Ca₂N (R-3m) / AM05, Reuss's bound, as under hydrostatic pressure / bulk modulus B0 33 GPa [observed: bulk modulus 48.9 GPa (powder, synchrotron XRD in a diamond anvil cell without pressure medium)]
BaV₂O₆·H₂O (P2₁2₁2₁) / r²SCANh / bulk modulus B0 34 GPa
Ti₃AlC₂ MAX phase / revPBE / bulk modulus B0 153 GPa [observed: bulk modulus 165 GPa (sound velocities)]
Nb₂CAs MAX phase / BEEF-vdW / bulk modulus B0 201 GPa [observed: bulk modulus 224 GPa (295 K, synchrotron X-ray diffraction in a diamond anvil cell to 41 GPa)]
B1 CaSe / r²SCAN0 / bulk modulus B0 53 GPa [observed: bulk modulus 51 GPa (equation of state)]
zincochromite (ZnCr₂O₄) / revPBE / bulk modulus B0 166 GPa [observed: bulk modulus 183.1 GPa (spinel)]
rock-salt LaTe (Fm-3m) / vdW-DF-cx / bulk modulus B0 62 GPa [observed: bulk modulus 60.6 GPa]
θ-CuAl₂ / r²SCAN0 / bulk modulus B0 115 GPa [observed: bulk modulus 117 GPa (powder, equation of state fit)]
L12 ZrRh₃ / PBE / bulk modulus B0 212 GPa
PbHfO3 (Pbam) / revPBE+D3 / bulk modulus B0 128 GPa [observed: bulk modulus 142 GPa (orthorhombic perovskite)]
PrAlO₃ (R-3c) / HSE06 / bulk modulus B0 204 GPa
CdSb (Pbca) / r²SCAN0 / bulk modulus B0 50 GPa